DFT results

Tl₂Zr(BO₃)₂ [R3̄m]
functional: r2SCAN
average volume per atom: 14 Å³/atom

Te₄O₉ [R3̄]
functional: r2SCAN+rVV10
average volume per atom: 14 Å³/atom
measured: volume 13.97 Å³/atom (diffraction)

Sc₂PtGe [P2₁/m]
functional: r2SCAN
average volume per atom: 19 Å³/atom

RbGdCdSe₃ [Cmcm]
functional: r2SCAN+rVV10
average volume per atom: 30 Å³/atom

Cu2As [P4/nmm]
functional: r2SCAN
average volume per atom: 14 Å³/atom
measured: volume 14.21 Å³/atom (diffraction)

Rb₄BiIn(IO₃)₁₀ [C2], non-spin-polarized
functional: r2SCANh
average volume per atom: 17 Å³/atom

RaCa₇Zr₁₂O₃₂ [Cm]
functional: r2SCAN
average volume per atom: 15 Å³/atom

ordered Zr₀.₇₅Ti₀.₂₅As [Pm3̄m]
functional: r2SCAN
average volume per atom: 20 Å³/atom

BaY₂O₂ [I4/mmm]
functional: r2SCAN+rVV10
average volume per atom: 29 Å³/atom

BaPd₃Sn [Imma]
functional: r2SCAN+rVV10
average volume per atom: 24 Å³/atom

TaPt₃ [Pmmn]
functional: r2SCAN
average volume per atom: 16 Å³/atom
measured: volume 15.39 Å³/atom (diffraction)

Ba₃Ag₂S₄ [C2/m]
functional: r2SCAN+rVV10
average volume per atom: 26 Å³/atom

PbCd₁₆Be₇O₂₄ [P1], non-spin-polarized
functional: r2SCANh
average volume per atom: 13 Å³/atom

CoNiB [Fmmm]
functional: r2SCAN+rVV10
average volume per atom: 9 Å³/atom

SnV₆O₁₂ [R3̄]
functional: r2SCAN
average volume per atom: 10 Å³/atom

ThIrSn [P-62m]
functional: r2SCAN
average volume per atom: 23 Å³/atom